Simulation summary

Compound; Space group; Case; measured; Method; Remark; Result
ZnHgSSe; P3m1; -4.5% biaxial strain in the (10-10) plane, other dimensions held; -; evGW0@r2SCAN; -; calculated VBM–CBM gap 1.45 eV
In2Al5Sb6As; R3m; -1.5% biaxial strain in the (0001) plane; -; DFT-HSE06; -; calculated VBM–CBM gap 0.62 eV
cubic BaTiSe3 (barium titanium selenide); Pm-3m; -; -; WC; -; electronic density of states near the Fermi level (within about 0.2 eV) 0.381 states/eV per atom
tetragonal Li2CuCl3; I4/mmm; -; -; DFT-PBEsol; -; calculated min. direct gap 2.390 eV
tetragonal Ba2OsN2; I4/mmm; -; -; DFT-PBEsol; doubtful; formation energy -0.49 eV atom⁻¹
cubic YCoZn4; F-43m; -; -; DFT-r2SCAN; -; "photon energy at which the absorption coefficient reaches 10 μm⁻¹ 0.965 eV; optical reflectivity at a wavelength of 589 nm 61.91 %; index of refraction at 589 nm 5.101; extinction coefficient at 589 nm 4.042; index of refraction at 193 nm 1.073; extinction coefficient at 193 nm 1.708"
BI3; P63/m; at 4 GPa; BI3 (P63/m) at ambient pressure: volume 38.48 Å³/atom (diffraction); HSE06+D3; -; mean atomic volume 30.6 A^3/atom
tetragonal Sr2VSe4; I4/mmm; -; -; MGGAC; -; "electronic density of states near the Fermi level (within about 0.2 eV) 0.356 states/eV per atom; spin polarization near E_F 83.01 %; maximum local spin moment 1.515 μ_B"